DFT results

| Formula | Space group | Method | Volume per atom [A^3/atom] | experimental value |
|---|---|---|---|---|
| CdI2-type titanium ditelluride | - | DFT (r2SCAN) | 28.8 | volume = 26.76 Å³/atom (diffraction) |
| Pt5Ca | P6/mmm | DFT (r2SCAN) | 18.1 | - |